crystal, symmetry, system, experiment, theory, remark, result
ordered Sn1.5Ge2.5C, No. 44, biaxially strained by -1.5% in the (001) plane, -, DFT-PBE, -, longest Ge bond length in the first coordination shell 2.625 Å; out-of-plane strain ε⊥ for the (001) orientation 1.324 %
2H-carborundum, -, initialized in the wurtzite phase, "band gap 3.3 eV (2H, 298 K, indirect, approximate)", DFT-PBE, -, theoretical band gap 2.31 eV
rock-salt erbium monosulfide, -, -, -, DFT-PBE, not the ground state, D(E) averaged from about 0.2 eV below to about 0.2 eV above EF 3.603 states/eV per atom; average electron speed at the Fermi level 0.608 10⁵ m/s; spin polarisation in the vicinity of the Fermi level -94.26 %; maximum spin magnetic moment on a single atom 2.303 μ_B
WO3 (tungstia), No. 113, biaxially strained by +1.5% in the (001) plane, unstrained WO3 (P21/c): volume 13.24 Å³/atom (diffraction), DFT-PBE, -, cell volume per atom 14.4 A^3/atom
NbZrP, Pnma, -, -, DFT-PBEsol, doubtful: it includes the strain energy of another functional's geometry, formation energy per atom -0.91 eV/atom
NaNO2, Imm2, -1% uniaxial strain along [010], "unstrained NaNO2 (Imm2): refractive index 1.651 (single crystal, greatest principal value, typical value)", DFT-PBE, -, "lowest zone-center optical phonon frequency (negative if imaginary) 123.3 1/cm; relative permittivity εr (electronic contribution, averaged over directions) 2.210; n_avg (long-wavelength limit, mean over directions) 1.487"
O6Sb2Sn, No. 146, ordered R3 structure with 35% unlike-atom pairs, -, DFT-PBEsol, -, ΔE relative to the R3 ordered structure (50% unlike pairs) -2.749 meV/atom
BaBi4Mg4Sr, No. 164, -1.2% uniaxial strain parallel to [1-100], -, DFT-PBE, -, mean strain normal to the load axis 0.311 %
SiGe, Pmma, -, "Si0.5Ge0.5 (alloy, amorphous): optical gap 1.43 eV (film, hydrogenated a-Si,Ge:H, about 50 at.% Ge, magnetron sputtered, Tauc plot)", DFT-PBEsol, -, theoretical band gap 0.30 eV
Ge2Ni3PtSi2, No. 6, -, -, DFT-PBEsol, -, mass per unit volume 8.959 g/cm^3; mean distance to the closest neighbouring atom 2.336 Å; cell length a 5.315 Å; b 3.453 Å; cell length c 5.782 Å; cell angle beta (conventional cell) 90.19 degrees
VSeTe, -, sheet, -, DFT-PBE, -, electron affinity 5.04 eV
HfS2Se2Zr, -, "isolated sheet, biaxial strain ε∥ = -1%", -, HSE06@PBE, -, theoretical smallest valence-to-conduction band gap at the same k-point 1.448 eV
Sb2AlAs3, I-4m2, -, -, DFT (r2SCAN), -, cell volume per atom 28.4 A^3/atom
Li2Ag4O3, P-3m1, at 2 GPa, -, DFT-PBEsol, -, relative volume change -2.697 %
WSnSe4, P-6m2, +1.2% biaxial strain in the (0001) plane, -, rev-vdW-DF2, -, cell length a 3.550 Å; cell length c 12.82 Å; mass per unit volume 7.338 g/cm^3; mean distance to the closest neighbouring atom 2.664 Å; d_min(Se–first shell) 2.602 Å; longest Se bond length in the first coordination shell 2.725 Å
CrMoN3W, No. 155, -, -, BLYP, -, D(E) averaged from about 0.4 eV below to about 0.4 eV above EF 0.592 states/eV per atom; spin polarisation in the vicinity of the Fermi level 25.08 %; maximum spin magnetic moment on a single atom 1.761 μ_B
Hf2S6Zr, No. 12, biaxially strained by +1% in the (001) plane, -, HSE06@PBE, -, theoretical band gap 1.74 eV
NaGe2, P-3m1, -, -, DFT-PBE, -, cell volume per atom 24.4 A^3/atom
Ga4Li4S3Se5, No. 156, -, -, optB86b-vdW, -, D(E) averaged from about 0.4 eV below to about 0.4 eV above EF 0.328 states/eV per atom
PtS4Sn, No. 10, fixed TiPtS4 cell, -, r2SCAN+D3(BJ), -, mean distance to the closest neighbouring atom 2.387 Å; average distance from the Sn site to its 6 nearest neighbors 2.497 Å
AlFe8V3, No. 156, -, -, DFT-PBE, -, cell volume per atom 11.9 A^3/atom
Br2MnO2Sn, No. 25, -, -, rev-vdW-DF2, -, cell volume per atom 20.1 A^3/atom
ordered WS1.75Te0.25, No. 8, "+1.6% uniaxial deformation along [100], cell otherwise fixed", -, PBE+D3(BJ), -, reciprocal of the direction-averaged inverse hole effective mass 0.728 m_0; ΔE vs. the undeformed cell 3.136 meV/atom; longitudinal stress in uniaxial tension (+) or compression (−) 3.489 GPa
GeSi3Sn2, No. 44, -, -, DFT-PBEsol, -, cell length a 4.117 Å; b 4.134 Å; cell length c 17.56 Å; mass per unit volume 4.381 g/cm^3; mean distance to the closest neighbouring atom 2.498 Å; d_min(Si–first shell) 2.416 Å
HfTaN, Pm, Pm order with 42% unlike pairs, -, optB88-vdW, -, D(E) averaged from about 0.4 eV below to about 0.4 eV above EF 0.373 states/eV per atom
AgSe3, Im-3m, -, -, DFT-PBEsol, doubtful, D(E) averaged from about 0.2 eV below to about 0.2 eV above EF 0.438 states/eV per atom; average electron speed at the Fermi level 7.948 10⁵ m/s
MgTe, P63mc, at 4.5 GPa, -, DFT-PBE, -, effective mass of electrons 0.18 m_0
GeHf2O8Sn, No. 71, biaxially strained by +0.5% in the (100) plane, -, DFT (r2SCAN), -, theoretical smallest valence-to-conduction band gap at the same k-point 2.663 eV
ZrH (zirconium monohydride), No. 131, fixed TiH cell, -, DFT-PBEsol, -, D(E) averaged from about 0.2 eV below to about 0.2 eV above EF 0.480 states/eV per atom
Ge2N2O, No. 36, -, -, DFT-PBE, -, VRH shear modulus G 59.39 GPa; Young's modulus (Voigt–Reuss–Hill average) 142.8 GPa; polycrystalline Poisson's ratio ν (Hill average) 0.203; longitudinal wave speed cL in a polycrystal 6.016 km/s; polycrystalline transverse sound velocity 3.674 km/s
Ba2BiO6V, No. 123, -, -, CHGNet 0.3.0 (machine-learned potential), without LO-TO splitting, highest-frequency Γ mode without LO–TO splitting 659 1/cm
TaWCo6, P-6m2, -, -, EAM (force field), without LO-TO splitting, highest-frequency Γ mode without LO–TO splitting 299 1/cm